Computed values

According to PET-OMat-S (machine-learned potential), ZnPt$_5$ (space group P4/mmm) has an atomic volume of 15.3 Å³ per atom.
At the r2SCAN meta-GGA level, NbTiZrN$_3$ (space group C2/c) shows an atomic volume of 10.8 Å³ per atom.
According to BEEF-vdW, BaGaAlTe4 (space group P4/nbm) has an atomic volume of 36.9 Å³ per atom.
At the PET-OMat-S (machine-learned potential) level, NiCo$_2$TaSi$_5$ (space group P3m1) shows an atomic volume of 13.7 Å³ per atom.
At the HSE06 hybrid DFT level, Cu$_6$Sc$_5$Mg (space group Immm) shows an atomic volume of 17.2 Å³ per atom.
According to GGA-PBEsol, half-Heusler ZrNiGe (space group F-43m) has an atomic volume of 16.4 Å³ per atom.
According to PBEsol+D3, ordered ZnAl$_{0.5}$In$_{0.5}$NO (space group Pc) has an atomic volume of 12.2 Å³ per atom.
According to HSE06 hybrid DFT, ordered Ga$_{0.5}$In$_{0.5}$As (space group Pmc2$_1$) has an atomic volume of 25.6 Å³ per atom.
At the GGA-PBEsol level, AlReMn (space group I4mm) (remark: doubtful: it relaxed to a cell whose proportions differ from the given one's by over 8%) shows an atomic volume of 12.7 Å³ per atom.
According to MACE-MPA-0 (machine-learned potential), ordered Mg$_{0.75}$Cd$_{0.25}$Pt (space group Fmmm) has an atomic volume of 16.3 Å³ per atom.
At the HSE06 hybrid DFT level, Sn$_2$CaRb$_2$Se$_4$ (space group C2/m) shows an atomic volume of 32.6 Å³ per atom.
According to SevenNet-l3i5 (machine-learned potential), TaZr$_5$Ge$_4$ (space group P4/m) has an atomic volume of 19.3 Å³ per atom.
According to MACE-MPA-0 (machine-learned potential), La4NP2Bi (space group Cmcm) has an atomic volume of 28.7 Å³ per atom.
According to r²SCAN+SOC, Ga$_4$Ti$_2$Ca (space group I4/mmm) has an atomic volume of 17.7 Å³ per atom.
According to SevenNet-l3i5 (machine-learned potential), ordered Zn$_{1.5}$Cd$_{1.5}$BPO$_7$ (space group P1) has an atomic volume of 12.6 Å³ per atom.
At the PET-OMAD-S (machine-learned potential) level, ordered Be$_2$Hf$_{0.5}$Zr$_{0.5}$ (space group C2/m) shows an atomic volume of 13.1 Å³ per atom.
According to HSE06 hybrid DFT, AgCuSc$_2$Sr$_2$Te$_6$ (space group Amm2) has an atomic volume of 28.5 Å³ per atom.
According to MACE-MPA-0 (machine-learned potential), Ga$_4$Co$_2$Zr$_3$ (space group C2/m) has an atomic volume of 16.9 Å³ per atom.
At the GGA-PBEsol level, Ge2BiSbSe5 (space group Cm) shows an atomic volume of 25.9 Å³ per atom.
According to GGA-PBEsol, Ga$_6$N$_3$PAs$_2$ (space group P31m) has an atomic volume of 16.2 Å³ per atom.
According to PET-OMAD-S (machine-learned potential), Ga$_3$N$_2$P (space group Imm2) has an atomic volume of 13.8 Å³ per atom.
According to r2SCAN meta-GGA, RuNb$_5$ (space group Cmmm) has an atomic volume of 17.1 Å³ per atom.
At the rev-vdW-DF2 level, InRhBr6 (space group C2) shows an atomic volume of 29.0 Å³ per atom.
According to r2SCAN meta-GGA, Ga4Te5Se (space group P1) has an atomic volume of 31.1 Å³ per atom.
At the MS1 level, GaLuY$_6$O (space group F$\bar{4}$3m) shows an atomic volume of 26.4 Å³ per atom.
At the SevenNet-0 (machine-learned potential) level, InSc$_3$Si$_4$O$_{14}$ (space group R$\bar{3}$m) shows an atomic volume of 9.5 Å³ per atom.
At the r2SCAN meta-GGA level, AlInAuAgTe$_4$ (space group C2) shows an atomic volume of 32.0 Å³ per atom.
Measurements on TiN (Fm-3m) find a volume of 9.51 Å³/atom (diffraction). At the SCAN level, osbornite (titanium(III) nitride) shows an atomic volume of 9.5 Å³ per atom.
At the r²SCAN+rVV10 level, InScTe$_3$ (space group Cmc2$_1$) shows an atomic volume of 33.0 Å³ per atom.
According to GGA-PBEsol, Pd$_2$IrLa$_3$Mg$_3$ (space group P$\bar{6}$2m) has an atomic volume of 22.8 Å³ per atom.
According to GGA-PBEsol, germylpotassium (space group P2$_1$/m) has an atomic volume of 16.0 Å³ per atom.
According to PET-OMat-S (machine-learned potential), Cu$_8$USc$_3$Si$_8$ (space group I4mm) has an atomic volume of 15.1 Å³ per atom.